DFT results

r2SCAN+rVV10 gives Li2CaB6Te2 (Cm) a volume of 16 Å³ per atom.
r²SCAN gives Na9Li4Fe3Zr3Ti5O27 (P1) a density of 3.93 g/cm³, an energy above competing phases of 69 meV/atom and a cohesive energy of 5.52 eV/atom.
Measurements on FeO (wüstite, Fm-3m) find a formation enthalpy of -272 kJ/mol (298.15 K, actual composition about Fe0.95O). r2SCAN+rVV10 gives B8 iron(II) oxide (P63/mmc) an energy of formation of -1.4 eV per atom.
r2SCAN+U predicts that Hf2TiO5 (P-1) has a volume of 12 Å³ per atom.
PBEsol+DMFT at 600 K with a fixed double counting gives Ti2Fe2RhSn (P-3m1) (double counting: fixed, bands: pbesol, kelvin: 600) a magnetic ions' share of the states at the poorer edge of the gap by DMFT, taken as 0 if there is no gap or a wide band sets it of 0.00 %.
r²SCAN gives LiAlBPN4 (I-4) a volume of 8 Å³ per atom.
r²SCAN predicts that Ba2GaO3 (C2/m) has a density of 5.42 g/cm³, an energy above competing phases of 137 meV/atom and a cohesive energy of 4.98 eV/atom.
r2SCAN+U predicts that GaTi3O6 (I-42d) has an energy of formation of -2.9 eV per atom.
r²SCAN gives CaSn(CO3)2 (R-3) a computed least direct gap of 4.03 eV.
r²SCAN gives Pd6BiSe2 (I4mm) a density of 10.02 g/cm³, an energy above competing phases of 61 meV/atom, a cohesive energy of 3.78 eV/atom and a states at Fermi level of 0.64 per eV per atom.
r²SCAN predicts that Ni6TeO6F6 (R-3) has a density of 5.02 g/cm³ and a cohesive energy of 4.39 eV/atom.
a test of r2SCAN+U's magnetic order (no splitting calculated) predicts that CoO (cobalt(II) oxide) (P42/mmc) (remark: not an altermagnet) has a mean altermagnetic splitting in HSE06 of 0.000 eV.
r²SCAN gives Rh32Be15Si17 (Im-3m) a computed band gap of 0.0 eV.
r²SCAN predicts that SrAg2SnO4 (C2/m) has a net moment of 0.0 μB per atom.
r2SCAN+U predicts that Fe2O(AsO4) (C2/m) has a largest atomic moment of 3.95 μB, a magnetisation of 0.00 T and a lead of parallel spins over the best other order of -50 meV per magnetic atom.
r²SCAN gives NdTi5Sb (R3m) an energy of formation of -0.4 eV per atom.
r2SCAN+rVV10 gives InGeTe (R-3m) a computed band gap of 0.0 eV.
r²SCAN gives ReMn2AlC (P4/mmm) a density of 8.81 g/cm³, an energy above competing phases of 47 meV/atom, a cohesive energy of 5.16 eV/atom and a states at Fermi level of 0.22 per eV per atom.
r2SCAN+rVV10 predicts that Mg2Cr2S5 (P2/m) has a density of 3.16 g/cm³, an energy above competing phases of 21 meV/atom and a cohesive energy of 4.28 eV/atom.
r²SCAN predicts that Ag2ScRuO5 (C2/m) has an energy of formation of -1.5 eV per atom.
HSE06 gives Li2(OH)Cl (lithium hydroxide chloride) (Pnma) a computed least direct gap of 6.87 eV.
r²SCAN predicts that FeRh3O6 (R3) has a density of 7.29 g/cm³ and a cohesive energy of 4.87 eV/atom.
r2SCAN+rVV10 predicts that YSnVS5 (Pm) has an energy of formation of -1.3 eV per atom.
In the lab, MnGe (P213) shows a bulk modulus of 106 GPa (cubic B20, powder, neutron diffraction under pressure). PBEsol predicts that MnGe (P213) has a bulk modulus of 142 GPa.
r²SCAN gives V2FeC2 (I4/mmm) a largest atomic moment of 2.28 μB, a magnetisation of 0.00 T, a size of the spin polarisation at Fermi level of 0.00 % and a lead of parallel spins over the best other order of -5 meV per magnetic atom.
HSE06 gives CsZn4Fe5S12 (P1) a computed least direct gap of 2.27 eV.
r²SCAN gives a (210)-oriented FeIr2Be surface (Fm-3m) a work function of 4.6 eV.
Experiment gives VN (NaCl type, Fm-3m) a shear modulus of 142 GPa and a Young's modulus of 357 GPa. r²SCAN predicts that WC-type VN (P-6m2) has a shear modulus of 279 GPa and a Young's modulus of 664 GPa.
HSE06 predicts that La4Tc3O12 (R-3) has a computed band gap of 3.0 eV.
r²SCAN predicts that Mg3Co4Ge3 (P21/m) (remark: the magnetic order is undecided) has a net moment of 0.2 μB per atom.
r²SCAN gives ZnScNb2N5 (Cm) a volume of 12 Å³ per atom.
r²SCAN gives a (110)-oriented ordered W0.8Mo0.2 surface (I4/m) a surface energy of 3.8 J/m².